LiInAsCl (R3m, rhombohedral) / MACE-MPA-0 (machine-learned potential) / mean atomic volume: 26.7 Å^3/atom
MgZnO2 (P3m1, trigonal), [1-100]–[11-20] shear strain: +3% / MACE-MPA-0 (machine-learned potential) (remark: without LO-TO splitting) / highest phonon wavenumber at q = 0 (without LO–TO splitting): 507 cm⁻¹
Mo3WS5Se3 (P3m1, trigonal) / PBE+D3(BJ) / ρ: 6.619 g cm⁻³ / average distance from each atom to its closest neighbor: 2.444 Å / unit-cell parameter a: 3.195 Å / unit cell dimension c: 24.67 Å / ⟨dNN⟩ (W site, 6-fold coordination): 2.417 Å
Au3TaSe3S (R3m, rhombohedral) / PBE / formation energy: -0.35 eV per atom
AgInSn (F-43m, cubic) / PBEsol / D(E) averaged from about 0.2 eV below to about 0.2 eV above EF: 0.303 states/eV per atom / Fermi-surface average of vF: 9.797 10⁵ m/s / elastic stiffness constant C11: 55.44 GPa / elastic stiffness constant C12: 56.38 GPa / elastic stiffness constant C44: 1.46 GPa
Cd3HgZn2Te6 (P3m1, trigonal), at 4.5 gigapascals / PBEsol / hole conductivity effective mass (directional harmonic mean): 0.140 m_0
Ba4FeVO8 (Cmmm, orthorhombic) / r²SCAN / maximum site-projected spin moment: 4.070 μB
rutile GeO2, (001) biaxial strain, ε = +1% / r²SCAN / εs: 13.8; vs measured: unstrained GeO2 (P42/mnm): static permittivity 14.5 (single crystal, in the basal plane, infrared reflectance)
Ga4AlPAs4 (R3m, rhombohedral) / optB88-vdW / hole conductivity effective mass (directional harmonic mean): 0.129 m_0
InSbSTe2, 2D sheet / PBEsol (remark: doubtful) / IP: 4.54 eV
TiHf2S3Se3 (P3m1, trigonal) / SevenNet-0 (machine-learned potential) (remark: doubtful: it includes the strain energy of another functional's geometry) / formation energy: -1.36 eV per atom
CaF2-type NiSi2, uniaxially strained by +1% along [111] / PBEsol / D(E) averaged from about 0.2 eV below to about 0.2 eV above EF: 0.299 states/eV per atom / Fermi-surface average of vF: 6.554 10⁵ m/s / energy relative to the unstrained structure: 0.797 meV per atom / uniaxial stress (+ tensile, − compressive): 2.072 GPa
cubic GaP, (110) biaxial strain, ε = +1% / revPBE / hole conductivity effective mass (directional harmonic mean): 0.220 m_0; vs measured: unstrained GaP (F-43m): hole mass 0.5 m_e (298 K)
1T-SnS2, (0001) biaxial strain, ε = +2% / PBE+D3(BJ) (remark: doubtful) / orientationally averaged electronic relative permittivity εr,∞: 8.468; vs measured: unstrained SnS2 (P-3m1): electronic permittivity 7.6 (in the basal plane)
TiPtSe2Te2 (P3m1) / LDA (remark: doubtful: the average over energy may be far from the value at the Fermi level itself, and can even change the other way) / D(E) averaged from about 0.4 eV below to about 0.4 eV above EF: 0.416 states/eV per atom
AgCrSeTe (R3m, rhombohedral), (0001) biaxial strain, ε = +1.5% / optB88-vdW / calculated band gap Eg: 0.00 eV